Crystal	Symmetry	System	Method	Remark	Heat of formation [eV per atom]	experiment
TiCs₂F₂Br₂Cl₂	Fmmm	-	HSE06	-	-2.37	-
Cd4SnS5	I4/mmm	-	HSE06	doubtful: it includes the strain energy of another functional's geometry	-0.54	-
La₅Sb₃	P6₃/mcm	-	SevenNet-0 (machine-learned potential)	-	-0.98	formation enthalpy -853.7 kJ/mol (300 K, direct-reaction isoperibol calorimetry)
Mn₅Ta₄Ti	P4/mmm	-	HSE06	-	0.37	-
HgLi₂GeS₃Se	Cm	-	PBEsol	-	-0.73	-
Zn₅Mg₂O₇	Imm2	Imm2 chemical order, 29% hetero-pairs	HSE06	-	-1.89	-
SnVO₂	R3̄m	-	mBEEF	doubtful: it includes the strain energy of another functional's geometry	-1.90	-
RhZr₈	I4/mmm	-	r²SCAN+D3(BJ)	-	-0.12	-
Ge2Sn2STe3	P4/mmm	-	PBEsol	-	-0.16	-
BiSbO₄	I4₁/amd	-	HSE06	doubtful: it includes the strain energy of another functional's geometry	-1.16	-
BeZnGe2N4	Ama2	-	r2SCAN	doubtful: two programs disagree under PBEsol	-0.48	-
Bi₃Mg₄Rb	P4/mmm	-	HSE06	-	-0.46	-
Hf2Cu2GeSiAs2	P-4m2	-	PET-OMat-S (machine-learned potential)	-	-0.50	-
Ni₂Co₂PtSi₁₀	R3m	-	r2SCAN	-	-0.41	-
Ca4Ir2Pt2AlGa	C2	-	optPBE-vdW	doubtful: it includes the strain energy of another functional's geometry	-0.85	-
Nd2Cu2Cd	Immm	-	PET-OMat-S (machine-learned potential)	-	-0.25	-
Au₄Ni₃	I4/mmm	-	PBEsol	-	0.06	-
Al₄AgCoRh₂	R3̄m	-	r2SCAN	-	-0.64	-
TaSi₂C₃	P3m1	-	r²SCAN+rVV10	-	0.50	-
ZrTiC	R3m	-	PBEsol	-	-0.67	-
ZnLiKTe₂	I4̄m2	-	RPA@r²SCAN	doubtful: it includes the strain energy of another functional's geometry	-1.02	-
CuKH₃	I4/mmm	-	r2SCAN	-	-0.07	-
Hf₅Mg	P6̄2m	-	HSE06	doubtful: it includes the strain energy of another functional's geometry	0.08	-
C8H4N2	P21/c	-	r²SCAN+D3(BJ)	-	0.11	-